First-principles data

Compound, Space group, Case, Theory, Remark, Result, lab value
Co2Pd2Ni3, R3m, "Rh substituting for Co (next to 6 Co, 3 Ni and 3 Pd), 25% Rh", GGA-PBEsol, -, spin polarization around the Fermi energy -50.48 %; net spin magnetic moment per cell 10.54 Bohr magnetons; max. atomic spin moment m_s 1.868 Bohr magnetons, -
GeSb2Te4, R3m, -, optPBE-vdW, -, calculated largest E_g near the Fermi energy 0.269 eV; calculated E_gap (HOMO-LUMO) 0.269 eV, -
Zr5N2, P-1, "neutral Zr vacancy (site 1 of 3), supercell of 28 atoms", r²SCAN+D3(BJ)-ATM, -, DOS near E_F (about ±0.4 eV) 0.721 states/eV per atom, -
La2ZnPtO6, R-3, "neutral O vacancy, 30-atom supercell, elemental reference states", GGA-PBEsol, -, formation enthalpy 2.84 eV, -
Pu2SOF2, P-4m2, -, r²SCAN, doubtful: it includes the strain energy of another functional's geometry, ΔE_mix vs. P4/nmm PuOF and P4/nmm PuSF 222.9 meV per atom, -
Sr2Fe3O3S2, Pbam, -, GGA-PBEsol, -, DOS near E_F (about ±0.4 eV) 0.539 states/eV per atom; spin polarization around the Fermi energy -41.98 %; max. atomic spin moment m_s 3.089 Bohr magnetons, "ordered moment = 3.6 μB (for Fe, 2 K, neutron powder diffraction)"
ZnFePO5, P-1, "neutral Fe vacancy (site 1 of 2), 32-atom supercell, elemental reference states", GAM, doubtful: it includes the strain energy of another functional's geometry, formation enthalpy 4.47 eV, -
BaRhPtIn2(100) surface, P4/nmm, slab thickness = 9.3 Å, HSE06, -, work function φ 3.42 eV, -